{"formula": "rock-salt PbSe", "sg": "Fm-3m", "xc": "LAK", "volume [Å³/atom]": 31, "observed": "volume = 28.71 Å³/atom (diffraction)"}